Simulation summary

With r2SCAN, we obtain for Fr4BiAsSb4 [Fmm2] a mean atomic volume of 51.3 Å3/atom. With r2SCAN, we obtain for the Mn-Ga compound MnGa [Pm-3m] a mean atomic volume of 14.2 Å3/atom. Calculations on Nb6TaZn [I4/mmm] with PET-OMat-S (machine-learned potential) yield a mean atomic volume of 18.0 Å3/atom. With BEEF-vdW, we obtain for the Fe-Ir compound FeIr3 [P4/mmm] (+1.5% isotropic strain within the (001) plane) a mean atomic volume of 14.3 Å3/atom. With TM, we obtain for Mg3NBi [Pm-3m] a mean atomic volume of 16.8 Å3/atom. Calculations on CuNi5B6 (copper nickel boride) [Cm] with PBEsol yield a mean atomic volume of 8.7 Å3/atom. Calculations on Sc2InY2N5 (scandium indium yttrium nitride) [C2/m] with HISS yield a mean atomic volume of 12.8 Å3/atom. With r2SCAN+rVV10, we obtain for YZn2AlGa [F222] a mean atomic volume of 17.8 Å3/atom. With Stillinger-Weber (force field), we obtain for Hg3Se2Te [Cm] a mean atomic volume of 29.9 Å3/atom. Calculations on W6AlSi [Pm-3] with rMS-RPBEl yield a mean atomic volume of 15.1 Å3/atom. Calculations on B2 PdCu [Pm-3m] with LDA yield a mean atomic volume of 12.6 Å3/atom. In experiments on PdCu (Pm-3m), the volume is 13.34 Å³/atom (diffraction). Calculations on Mg5ZnO6 [P-4m2] (at 3 GPa) with PET-OMAD-S (machine-learned potential) yield a mean atomic volume of 14.1 Å3/atom. Calculations on Ca4Ag3AuSb4 (calcium silver gold antimonide) [Imm2] with r2SCAN yield a mean atomic volume of 25.7 Å3/atom. With AM05, we obtain for β′-TiCu4 a mean atomic volume of 12.2 Å3/atom. Calculations on NaAlSnTeSe3 [P1] with PET-OMat-S (machine-learned potential) yield a mean atomic volume of 32.9 Å3/atom. With HSE06, we obtain for Cu6SnWSe4S4 [Imm2] (+1.6% isotropic strain within the (010) plane) a mean atomic volume of 22.0 Å3/atom. Calculations on CoWF6 (cobalt tungsten fluoride) [R-3] with r2SCAN yield a mean atomic volume of 13.1 Å3/atom. Calculations on LaScS2 (lanthanum scandium sulfide) [P4/mmm] with r2SCAN+SOC yield a mean atomic volume of 22.3 Å3/atom. With rVV10, we obtain for Hf4S3Se3Te2 [P3m1] a mean atomic volume of 26.2 Å3/atom. With HISS+SOC, we obtain for Ta2GeB [P63/mmc] a mean atomic volume of 14.5 Å3/atom. Calculations on Tl2AlGaS4 (thallium aluminum gallium sulfide) [I-42m] with HSE06 yield a mean atomic volume of 25.5 Å3/atom. Calculations on NbIr3 [Pm-3m] (+3% uniaxial strain along [111]) with r2SCAN yield a mean atomic volume of 15.1 Å3/atom. In the lab, unstrained NbIr3 (Pm-3m) shows a volume of 14.72 Å³/atom (diffraction). Calculations on YGa2Si2 (yttrium gallium silicide) [P-3m1] with AM05 yield a mean atomic volume of 19.5 Å3/atom. Calculations on KMgCuSe2 (potassium magnesium copper selenide) [P2/c] (under 2 GPa) with r2SCAN+SOC yield a mean atomic volume of 24.1 Å3/atom.